DFT results

When alpha-silicon nitride is calculated with HSE03, the computed widest gap near the Fermi level is 5.887 eV and the computed gap between filled and empty levels is 5.887 eV. When it is measured, the optical gap is 5.6 eV (powder, diffuse reflectance edge). We ran PBE on the point defect Hg_{B} in boron thiophosphate (BPS4) (No. 82) (1-in-5 replacement) and found that its computed widest gap near the Fermi level is 2.094 eV and its computed gap between filled and empty levels is 0.000 eV. In the lab, undoped BPS4 (alloy, Ibam) shows a band gap of 3.3 eV (UV-vis-NIR spectroscopy). When W4SeTe7 (Cm) is calculated with r2SCAN+rVV10, the computed widest gap near the Fermi level is 0.934 eV and the computed gap between filled and empty levels is 0.934 eV. We ran PBE+D3 on a neutral N vacancy (next to 3 Ga and 1 Si) in ZnGa6SiN8 (P-42m) (32-atom cell) and found that its computed widest gap near the Fermi level is 1.236 eV and its computed gap between filled and empty levels is 0.000 eV. When the point defect Cl_{S} (next to 1 Ge and 2 Sn) in SnGeS3Se (No. 12) (1-in-12 replacement) is calculated with r²SCAN, the computed widest gap near the Fermi level is 0.407 eV and the computed gap between filled and empty levels is 0.000 eV. When the point defect v_{O}^{0} (site 2 of 6) in Ta3NbO10 (No. 38) (simulation box of 28 atoms) is calculated with RPBE (remark: doubtful: the cell, or its vacuum, may be too small for this result), the computed widest gap near the Fermi level is 2.092 eV and the computed gap between filled and empty levels is 0.471 eV. We ran PBE on the point defect O_{i}^{0} in B2AsSb (No. 115) (simulation box of 32 atoms) and found that its computed widest gap near the Fermi level is 0.707 eV and its computed gap between filled and empty levels is 0.707 eV. When the point defect Sb_{Ge} in Ge3Si3N8 (No. 174) (1-in-6 replacement) is calculated with HSE06, the computed widest gap near the Fermi level is 2.959 eV and the computed gap between filled and empty levels is 0.000 eV. We ran HSE06 on the point defect v_{S}^{0} in a sheet of tungsten disulfide (WS2) (simulation box of 36 atoms) and found that its computed widest gap near the Fermi level is 1.890 eV and its computed gap between filled and empty levels is 1.890 eV. We ran HSE06 on MnNi3F8 (P2/m) and found that its computed widest gap near the Fermi level is 4.133 eV, its computed gap between filled and empty levels is 4.133 eV and its largest spin moment on one atom is 4.613 μB. When Mo2Se3Te (P3m1) is calculated with HSE06, the computed widest gap near the Fermi level is 1.118 eV and the computed gap between filled and empty levels is 1.118 eV. As measured, Mo2Se3Te (alloy, P63/mmc) has an optical gap of 1.42 eV (1 layer, photoluminescence peak). When the point defect P_{Te} (site 3 of 3) in Mo2SeTe3 (No. 156) (1-in-12 replacement) is calculated with rev-vdW-DF2, the computed widest gap near the Fermi level is 0.304 eV and the computed gap between filled and empty levels is 0.000 eV. We ran HSE06 on WMoSe3Te (P3m1) and found that its computed widest gap near the Fermi level is 1.123 eV and its computed gap between filled and empty levels is 1.123 eV. When lithium nitrate (LiNO3) (No. 167) is calculated with r²SCAN, the computed widest gap near the Fermi level is 3.670 eV and the computed gap between filled and empty levels is 3.670 eV. When the point defect v_{Te}^{0} (site 2 of 4) in In2TeSe (No. 1) (simulation box of 32 atoms) is calculated with PBE+D3(BJ), the computed widest gap near the Fermi level is 0.506 eV and the computed gap between filled and empty levels is 0.506 eV. When HfZrGe2O8 (No. 5) is calculated with LDA, the computed widest gap near the Fermi level is 3.969 eV and the computed gap between filled and empty levels is 3.969 eV.